POCl3 (Pmn2_1, #31), at a pressure of 3 GPa | GW (G0W0@HSE06) | theoretical smallest direct gap: 8.477 eV | median energy of the optical transitions: 14.25 eV
ordered Ge2Si2H3Cl5 (P-1, #2) | HSE06+D3 | theoretical smallest direct gap: 4.996 eV
ordered LiBa0.5Sr0.25Ca0.25P (C2/m, #12), uniaxial [100] strain of +1.5%, laterally clamped | r²SCAN | theoretical smallest direct gap: 1.345 eV
Cu2ZnGeSe4 (Pmn21), +1.6% biaxial strain in the (100) plane, other dimensions held | r²SCAN (remark: doubtful: the gap is so narrow that the bands may be crossed or inverted) | theoretical smallest direct gap: 0.093 eV; vs experimental value: unstrained Cu2ZnGeSe4 (I-4): band gap 1.38 eV (powder, diffuse reflectance)
Sn2ZrS2Se4 (Cm, #8) | ωB97X | theoretical smallest direct gap: 5.840 eV
BiYK2S4 (P2/m, #10) | r²SCAN | theoretical smallest direct gap: 2.623 eV
LiRbGeF6 (P312, #149), (11-20) in-plane biaxial strain of +3%, no out-of-plane cell relaxation | HSE | theoretical smallest direct gap: 8.495 eV | median energy of the optical transitions: 18.31 eV | energy relative to the unstrained cell: 3.831 meV/atom | mean in-plane stress, positive in tension: 1.645 GPa
Sb2STe2 (P2/m, #10), ε_[010] = +1%, uniaxial | B3PW91 | theoretical smallest direct gap: 0.995 eV | median energy of the optical transitions: 2.625 eV
ZnAg2SiSe2Te2 (C2, #5), uniaxial [100] strain of +2%, laterally clamped | GGA-PBEsol | theoretical smallest direct gap: 0.215 eV
C10H5ClF2N2OS (P-1, #2) | rVV10 | theoretical smallest direct gap: 2.620 eV
ordered W0.5Mo0.5S1.25Te0.75 (P3m1, #156), ε_[11-20] = -0.8%, uniaxial | BEEF-vdW (remark: doubtful: the gap is so narrow that the bands may be crossed or inverted) | theoretical smallest direct gap: 0.465 eV
CdPb6STe6 (R3m, #160), (0001) biaxial strain, ε = +1% | TM | theoretical smallest direct gap: 0.716 eV
WSc6O12 (R-3, #148), (0001) biaxial strain, ε = +1.2% | DSH | theoretical smallest direct gap: 5.571 eV
zinc thiogallate (ZnGa2S4) (P-3m1, #164) | B1WC | theoretical smallest direct gap: 1.725 eV
PbBa4O5 (I4/m, #87) | B3LYP+SOC | theoretical smallest direct gap: 3.337 eV
ordered MgSe0.8Te0.2 (I4/m, #87) | HSE | theoretical smallest direct gap: 2.447 eV | hole mass (harmonic mean over directions): 0.369 m_e
ordered Al0.625Ga0.375N (C222, #21), ε_[100] = -1.5%, uniaxial | HSE | theoretical smallest direct gap: 3.703 eV | energy relative to the unstrained cell: 3.334 meV/atom | uniaxial stress, positive in tension: -8.016 GPa
C8H10N14O4 (P-1, #2) | r2SCAN+D3(BJ) | theoretical smallest direct gap: 2.349 eV
NbLi3S2Se2 (Cmm2, #35), (100) biaxial strain, ε = -0.8% | r2SCANh | theoretical smallest direct gap: 3.732 eV
tellurite (tellurium dioxide), (001) biaxial strain, ε = -3% | DFT-LDA | theoretical smallest direct gap: 2.141 eV; vs experimental value: unstrained TeO2 (Pbca): optical gap 3.7 eV (optical absorption)
N-Nb2O5 (C2/m), -3.6% biaxial strain in the (001) plane, other dimensions held | GGA-PBEsol (remark: doubtful: the cell isn't fully relaxed) | theoretical smallest direct gap: 2.138 eV; vs experimental value: unstrained Nb2O5 (orthorhombic, Pbam): band gap 3.5 eV
AlRh2Nb2Sb (I-42d, #122), using the Nb2Rh2InSb cell parameters | HSE | theoretical smallest direct gap: 0.795 eV | shear modulus (Hill average): 72.15 GPa | Young's modulus (Hill average): 185.9 GPa | elastic constant C11: 232.7 GPa | elastic constant C12: 105.7 GPa | elastic constant C13: 103.1 GPa
ordered SnS0.5Se1.5, sheet | HSE06@PBE | theoretical smallest direct gap: 1.629 eV
LiSb3O4Br2 (Amm2, #38) | rMGGAC | theoretical smallest direct gap: 3.022 eV